DFT results

Calculations on the (001) surface of orthorhombic ZrSnS3 (Pnma, orthorhombic) with r2SCAN+rVV10 yield an ionization energy of 5.74 eV.

With DFT-r2SCAN, we obtain for CaMg(AsO4)F (C2/c) a V/N of 12.1 Å^3/atom. When it is measured, the volume is 12.11 Å³/atom (diffraction).

With r2SCAN+DMFT at 600 K with a fixed double counting, paramagnetic, we obtain for L12 FeNi3 (double counting: fixed, kelvin: 600) a DMFT-calculated electronic gap of the paramagnet of 0.0 eV, a largest long-lived local moment along one axis in paramagnetic DMFT of 2.51 μB and a maximum instantaneous local moment along a single axis (DMFT) of 2.75 μB.

Calculations on tetragonal La2O2Te (I4/mmm, tetragonal) with DFT-r2SCAN yield a density of 6.47 g cm⁻³, a signed distance to the hull of all other phases (positive above) of -219 meV/atom and an energy of cohesion of 6.46 eV per atom.

With DFT-r2SCAN, we obtain for the (110) surface of tetragonal Ga2TeSe4 (I4/m, tetragonal) an E_surf of 0.23 J m⁻².

Calculations on cubic Mg3HgSe4 (P-43m, cubic) with r2SCAN+rVV10 yield a V/N of 26.7 Å^3/atom.

With DFT-r2SCAN, we obtain for orthorhombic PrTa2N4 (Cmcm, orthorhombic) a B0 of 258 GPa.

Calculations on rhombohedral Cs6PdSn2 (R-3m, rhombohedral) (ISPIN = 1) with DFT-r2SCAN yield a density of 4.28 g cm⁻³, an energy of cohesion of 1.76 eV per atom and an electronic DOS g(EF) of 0.632 per eV per atom.

With RPBE, we obtain for the (10-2) surface of triclinic NiV11O18 (P1, triclinic) a CO adsorption energy (RPBE) of -1.459 eV.

With DD-r2SCANH with spin-orbit coupling, we obtain for orthorhombic ZnSiN2 (Pna21) a DD-r2SCANH minimum direct gap minus fundamental gap of 0.31 eV.

Calculations on La5RuTe4 (I4/m) with DFT-r2SCAN yield a B0 of 49 GPa.

Calculations on orthorhombic La3Ir2Cu (Pnma, orthorhombic) with DFT-r2SCAN yield a density of 9.74 g cm⁻³, a signed distance to the hull of all other phases (positive above) of 11 meV/atom, an energy of cohesion of 5.61 eV per atom and an electronic DOS g(EF) of 0.53 per eV per atom.

With DFT-r2SCAN, we obtain for Sc2OsSn (P4/mmm) a V/N of 19.9 Å^3/atom.

Calculations on the (111) surface of RbAu3Ga2 (Pnma) with DFT-r2SCAN yield an E_surf of 0.62 J m⁻².

With DFT-r2SCAN, we obtain for the (111) surface of Pd3Hg (I4/mmm) an E_surf of 1.36 J m⁻².

With DFT-r2SCAN, we obtain for PdAuSb2 (P-3m1) a ΔEf of -0.23 eV per atom.

Calculations on orthorhombic AlAsO3 (Pnma, orthorhombic) with rev-vdW-DF2 yield a ΔEf of -2.07 eV per atom.

Calculations on monoclinic La7Os4C9 (C2/m, monoclinic) with DFT-r2SCAN yield a surface energy γ of the lowest-energy face in its most stable termination of 1.00 J m⁻² and a work function Φ for the most stable facet and termination of 2.91 eV.

With r2SCAN+rVV10, we obtain for the (001) surface of Sr3CuGe2 (Pnma) a work function of 2.96 eV.

Calculations on cubic In26RuN27 (F-43m, cubic) with DFT-HSE06 yield a V/N of 15.4 Å^3/atom.

Calculations on hexagonal Y2Ni12P7 (P-6, hexagonal) with DFT-r2SCAN yield a shear modulus of 79 GPa and a modulus of elasticity of 207 GPa.

With DFT-r2SCAN, we obtain for interstitial beryllium in hexagonal Hf2AuN (P63/mmc, hexagonal) a binding energy of an extra beryllium atom to the host lattice of 0.92 eV, a relaxation volume of one Be interstitial of 4.8 Å3 and a net cell magnetic moment change ΔM for one added Be atom of 0.00 μB.

With DFT-r2SCAN, we obtain for tetragonal FePd8 (I4/mmm, tetragonal) a magnetic moment of 0.70 μB/atom.

Calculations on the (210) surface of Y2CdGe2 (P4/mbm) with DFT-r2SCAN yield a work function of 4.07 eV.

With DFT-r2SCAN, we obtain for orthorhombic Hf3AlGe5 (Amm2, orthorhombic) a shear modulus of 82 GPa and a modulus of elasticity of 201 GPa.

Calculations on Mg17HgAl11 (Cm) with DFT-r2SCAN yield a calculated Eg of 0.00 eV.

Calculations on tetragonal Sr2AlO4 (I4/mmm, tetragonal) with DFT-r2SCAN yield a density of 4.91 g cm⁻³, a signed distance to the hull of all other phases (positive above) of 60 meV/atom, an energy of cohesion of 5.56 eV per atom and an electronic DOS g(EF) of 0.32 per eV per atom.

With PBEsol, at the ground state's structure, we obtain for monoclinic Ba2SiSe4 (P21/m, monoclinic) an estimated energy separation from the Ce³⁺ 5d state to the conduction band minimum of 0.97 eV.

With B3LYP, of the electrons alone, at long wavelengths, we obtain for triclinic Ba8Sr7CaBi8In8O48 (P1, triclinic) a refractive index (RI) of 2.185 and a Δn of 0.011.

With DFT-r2SCAN, we obtain for the (100) surface of Zr5O2 (C2/c) a work function of 3.32 eV.

With r2SCAN+rVV10, we obtain for BaSiP2 (C2/c) a ΔEf of -0.84 eV per atom.

Calculations on tetragonal CaCo2As2 (I4/mmm, tetragonal) with DFT-r2SCAN yield a shear modulus of 58 GPa and a modulus of elasticity of 143 GPa.